DFT results

## AgIn5 (Cmmm), +1.6% biaxial strain in the (100) plane, other dimensions held
PET-OMat-S (machine-learned potential) results
remark: doubtful: it relaxed to a cell whose proportions differ from the given one's by over 8%
energy relative to the unstrained cell: 3.191 meV/atom
mean in-plane stress, positive in tension: 1.198 GPa

## niobium monosulfide (NbS) (I41md, tetragonal)
GFN1-xTB (tight binding) results
remark: doubtful: it relaxed to a cell whose proportions differ from the given one's by over 8%
density of states within about 0.2 eV of the Fermi level: 1.937 states/eV per atom
mean Fermi velocity: 1.297 10⁵ m/s

## Ti4FeRh (P4/mmm, tetragonal), -1% uniaxial strain along [110]
r2SCAN results
lattice constant a: 3.008 Å
lattice constant c: 9.698 Å
density: 6.630 g/cm³
mean distance to the nearest neighbour: 2.604 Å
shortest distance from Rh to its first shell of neighbours: 2.648 Å
longest distance from Rh to its first shell of neighbours: 2.672 Å

## UWN4 (P4/mmm, tetragonal), +0.5% biaxial strain in the (001) plane
PBEsol results
calculated band gap: 0.0 eV

## TiGe2SiO8 (Cmmm, orthorhombic)
MACE-MPA-0 (machine-learned potential) results
lowest optical phonon at the zone centre (negative if imaginary): 171.2 cm⁻¹

## CaPdPO6 (P312, trigonal), -3.6% biaxial strain in the (0001) plane
HISS results
remark: doubtful: the average over energy may be far from the value at the Fermi level itself, and can even change the other way
density of states within about 0.2 eV of the Fermi level: 0.478 states/eV per atom

## AuCu3 (Pmm2, orthorhombic)
EAM (force field) results
volume: 13 Å³ per atom
lab value: AuCu3 (Pm-3m): volume = 13.08 Å³/atom (diffraction)

## Fe6CoPt2Ni (P4mm, tetragonal)
PBEsol results
density of states within about 0.2 eV of the Fermi level: 0.845 states/eV per atom
spin polarisation near the Fermi level: -46.41 %
largest spin moment on one atom: 2.900 μB

## carbon diselenide (CSe2) (Cmce, orthorhombic), at 2 GPa
SOGGA11-X results
calculated band gap: 4.1 eV

## PuRu (Pm-3m, cubic), +0.8% uniaxial strain along [110]
r2SCAN results
remark: doubtful
net magnetic moment: 2.1 μB per atom

## TiCr3C2N2 (C2/m)
PET-OMat-S (machine-learned potential) results
shear modulus (Hill average): 167.8 GPa
Young's modulus (Hill average): 413.9 GPa
Poisson's ratio (Hill average): 0.234
longitudinal speed of sound in a polycrystal: 8.938 km/s
transverse speed of sound in a polycrystal: 5.269 km/s
elastic Debye temperature: 842.3 K

## TaAsTe (Immm)
RPA@r²SCAN results
formation energy: -0.4 eV per atom

## C5H7N11O6 (P-1, triclinic), at 1 GPa
DD-PBE0 results
calculated band gap: 4.5 eV

## FeMn2Si2 (Immm, orthorhombic)
HSE06 results
remark: doubtful: it relaxed to a cell whose proportions differ from the given one's by over 8%
volume: 14 Å³ per atom

## Hf3Ta2Se9Te (P3m1, trigonal)
r2SCAN results
remark: doubtful: it includes the strain energy of another functional's geometry
formation energy: -1.2 eV per atom

## Pt5Al (P4/mmm)
PBEsol results
elastic constant C33: 331.1 GPa
elastic constant C44: 83.21 GPa
Poisson's ratio (Hill average): 0.374
longitudinal speed of sound in a polycrystal: 4.330 km/s
transverse speed of sound in a polycrystal: 1.944 km/s
elastic Debye temperature: 266.4 K